First-principles data

r2SCAN+U gives AlMoO4 (space group Cmmm, #65) a magnetic moment per atom of 0.0 μB per atom.
DFT-r2SCAN gives NaYbS2 (space group R-3m, #166) a magnetic moment per atom of 0.0 μB per atom. As measured, it has a saturation moment per atom of 0.4 μB (in a saturating field, in the basal plane, high-field magnetization).
DFT-r2SCAN gives Eu(ClO4)3 (space group P63/m, #176) a magnetic moment per atom of 0.4 μB per atom.
DFT-r2SCAN gives CaIr2O6 (space group P-31m, #162) a magnetic moment per atom of 0.0 μB per atom.